DFT results

triclinic TlCuCoWO<sub>6</sub> [P-1, no. 2] | r²SCAN+U | largest local moment: 0.66 μB | saturation magnetisation μ_0M_s: 0.00 T | ferromagnetic stabilization energy relative to the lowest competing magnetic order: -0.7 meV per magnetic atom
trigonal Mn<sub>2</sub>ThO<sub>6</sub> [P-31m, no. 162] | DFT (r2SCAN) | largest local moment: 2.47 μB | saturation magnetisation μ_0M_s: 0.00 T | ferromagnetic stabilization energy relative to the lowest competing magnetic order: -19 meV per magnetic atom
GdBC [Cmmm] | DFT (r2SCAN) | largest local moment: 6.94 μB | saturation magnetisation μ_0M_s: 1.47 T | unsigned degree of spin polarisation at E<sub>F</sub>: 8 % | ferromagnetic stabilization energy relative to the lowest competing magnetic order: 0.0 meV per magnetic atom
Be3Fe2Zr3O12 [Ia-3d] | r²SCAN+U | largest local moment: 4.00 μB | saturation magnetisation μ_0M_s: 0.00 T | ferromagnetic stabilization energy relative to the lowest competing magnetic order: -17 meV per magnetic atom
YMn4Th3N8 [P4/mmm] | DFT (r2SCAN) | largest local moment: 2.60 μB | saturation magnetisation μ_0M_s: 0.00 T | unsigned degree of spin polarisation at E<sub>F</sub>: 0.0 % | ferromagnetic stabilization energy relative to the lowest competing magnetic order: -214 meV per magnetic atom
tetragonal Li<sub>2</sub>FeAgAs<sub>2</sub> [P-4m2, no. 115] | DFT (r2SCAN) | largest local moment: 3.25 μB | saturation magnetisation μ_0M_s: 0.00 T | ferromagnetic stabilization energy relative to the lowest competing magnetic order: -233 meV per magnetic atom
monoclinic VP<sub>2</sub>O<sub>7</sub> [P2<sub>1</sub>/c, no. 14] | r²SCAN+U (remark: the magnetic order is undecided) | largest local moment: 0.82 μB | saturation magnetisation μ_0M_s: 0.11 T | ferromagnetic stabilization energy relative to the lowest competing magnetic order: 0.0 meV per magnetic atom
monoclinic KFeSe<sub>2</sub> [P2<sub>1</sub>/c, no. 14] | DFT (r2SCAN) | largest local moment: 3.40 μB | saturation magnetisation μ_0M_s: 0.00 T | ferromagnetic stabilization energy relative to the lowest competing magnetic order: -472 meV per magnetic atom; vs observed: KFeSe2 (C2/c): ordered moment = 3 μB (powder, for Fe, neutron diffraction)
monoclinic AgNiPdF<sub>5</sub> [Pm, no. 6] | r²SCAN+U | largest local moment: 1.72 μB | saturation magnetisation μ_0M_s: 0.00 T | ferromagnetic stabilization energy relative to the lowest competing magnetic order: -79 meV per magnetic atom
Fe2CrGe [I4/mmm] | DFT (PBE) | largest local moment: 1.46 μB | saturation magnetisation μ_0M_s: 0.00 T | unsigned degree of spin polarisation at E<sub>F</sub>: 0.0 % | ferromagnetic stabilization energy relative to the lowest competing magnetic order: -20 meV per magnetic atom
K2CoBr4 [P21/m] | DFT (r2SCAN) | largest local moment: 2.49 μB | saturation magnetisation μ_0M_s: 0.00 T | ferromagnetic stabilization energy relative to the lowest competing magnetic order: 0.0 meV per magnetic atom
AuVF7 [C2/m] | r²SCAN+U | largest local moment: 0.41 μB | saturation magnetisation μ_0M_s: 0.00 T | ferromagnetic stabilization energy relative to the lowest competing magnetic order: -36 meV per magnetic atom